Calculated properties

| Crystal | Symmetry | Case | Functional | Volume [Å³/atom] | experiment |
|---|---|---|---|---|---|
| 8H-SiC | - | +3% biaxial strain in the (10-10) plane | GFN1-xTB (tight binding) | 11.8 | unstrained SiC (8-layer polytype, P63mc): volume 10.34 Å³/atom (diffraction) |
| CaAgAs | P6<sub>3</sub>/mmc, No. 194 | - | SevenNet-0 (machine-learned potential) | 22.6 | CaAgAs (P-62m): volume 21.32 Å³/atom (diffraction) |